{"formula": "O8Ti3Zr", "sg": "#8", "case": "(010)-plane biaxial strain: -1.5%", "xc": "PBEsol", "lattice constant a [Å]": 10.41, "lattice constant b [Å]": 3.886, "lattice constant c [Å]": 7.534, "density [g/cm³]": 4.232, "mean distance to the nearest neighbour [Å]": 1.917, "shortest distance from Ti to its first shell of neighbours [Å]": 1.866}
{"formula": "SeSnTi", "sg": "#156", "case": "in the unit cell of TiSnS", "xc": "PBEsol", "density of states within about 0.2 eV of the Fermi level [states/eV per atom]": 0.506, "mean Fermi velocity [10⁵ m/s]": 4.442}
{"formula": "MoSe4Sn", "case": "atomically thin sheet", "xc": "rSCAN", "computed band gap [eV]": 0.00}
{"formula": "O6Pb2RuTi", "sg": "#123", "xc": "LDA", "density of states within about 0.2 eV of the Fermi level [states/eV per atom]": 0.367}
{"formula": "GaSeTeTl", "sg": "#186", "xc": "PBE+D3(BJ)", "formation energy [eV per atom]": -0.20}
{"formula": "wurtzite GaP", "case": "uniaxial ε_[1-100] = +1.5%, ε_⊥ = 0", "measured": "unstrained GaP (zinc blende, F-43m): highest zone-centre phonon 367 cm⁻¹ (Raman spectroscopy)", "xc": "PBEsol", "remark": "without LO-TO splitting", "highest zone-center phonon frequency [cm⁻¹]": 362}
{"formula": "α-cristobalite SiO2", "sg": "P41212", "xc": "Tersoff (force field)", "energy relative to the P6222 structure [meV/atom]": -14.15}
{"formula": "Fe5Ni4Pt3", "sg": "#6", "xc": "optB88-vdW", "computed band gap [eV]": 0.00}
{"formula": "CrFeAlSb", "sg": "P21", "case": "+2% uniaxial strain along [001]", "xc": "PBE", "lattice constant a [Å]": 4.883, "lattice constant b [Å]": 5.034, "lattice constant c [Å]": 5.044, "density [g/cm³]": 6.871, "mean distance to the nearest neighbour [Å]": 2.545, "shortest distance from Cr to its first shell of neighbours [Å]": 2.607}
{"formula": "KSc2AgTe4", "sg": "P2/m", "xc": "PBEsol", "hole mass (harmonic mean over directions) [m_e]": 0.236}
{"formula": "Cd2O7P2", "sg": "#12", "xc": "PET-MAD-S 1.6 (machine-learned potential)", "remark": "without LO-TO splitting", "highest zone-center phonon frequency [cm⁻¹]": 1068}
{"formula": "Mg4O5Zn", "sg": "#166", "case": "(10-10)-plane biaxial strain: -3%", "xc": "SevenNet-l3i5+D3(BJ) (machine-learned potential)", "energy relative to the unstrained cell [meV/atom]": 18.89, "mean in-plane stress, positive in tension [GPa]": -11.37}
{"formula": "CaMoO8SrW", "sg": "#82", "case": "(001)-plane biaxial strain: +3%", "xc": "PBE", "volume [Å³ per atom]": 14.9}
{"formula": "TaW4Mo3", "sg": "Cmmm", "xc": "EAM (force field)", "shear modulus (Hill average) [GPa]": 129.8, "Young's modulus (Hill average) [GPa]": 337.1, "Poisson's ratio (Hill average)": 0.299, "longitudinal speed of sound in a polycrystal [km/s]": 5.384, "transverse speed of sound in a polycrystal [km/s]": 2.885, "elastic Debye temperature [K]": 380.4}
{"formula": "BiGeSbSe4", "sg": "#119", "xc": "optB88-vdW", "remark": "doubtful: it includes the strain energy of another functional's geometry", "formation energy [eV per atom]": -0.17}
{"formula": "CoCr2O4", "sg": "#216", "case": "(111)-plane biaxial strain: -2.25%", "measured": "unstrained CoCr2O4 (Fd-3m): volume 10.34 Å³/atom (diffraction)", "xc": "PBE", "volume [Å³ per atom]": 10.2}
{"formula": "CoPdSi", "sg": "#189", "xc": "PET-OMat-S (machine-learned potential)", "volume [Å³ per atom]": 12.7}
{"formula": "S6SnTaTi", "case": "atomically thin sheet", "xc": "LDA", "formation energy [eV per atom]": -0.94}
{"formula": "AlC2W3", "sg": "#194", "xc": "PET-OMat-S (machine-learned potential)", "elastic constant C44 [GPa]": 118.2, "Poisson's ratio (Hill average)": 0.310, "longitudinal speed of sound in a polycrystal [km/s]": 5.243, "transverse speed of sound in a polycrystal [km/s]": 2.749, "elastic Debye temperature [K]": 394.4}
{"formula": "Pb2SSeTe2Zn2", "sg": "#156", "xc": "revPBE", "hole mass (harmonic mean over directions) [m_e]": 0.496}
{"formula": "rock-salt KBr", "sg": "Fm-3m", "case": "at 1 GPa", "measured": "KBr (Fm-3m) at ambient pressure: electron mass 0.7 m_e (polaron, cyclotron resonance)", "xc": "PBE", "mean electron effective mass [electron masses]": 0.37}
{"formula": "Mg3ZnO4", "sg": "P-43m", "case": "-0.5% biaxial strain in the (001) plane", "xc": "rigid-ion Morse (force field)", "volume [Å³ per atom]": 12.0}
{"formula": "GeO7SiY2", "sg": "#8", "xc": "PBE", "computed band gap [eV]": 4.61}
{"formula": "S3SeSn4", "sg": "#44", "case": "in the unit cell of Pb4S3Se", "xc": "LDA", "hole mass (harmonic mean over directions) [m_e]": 0.146}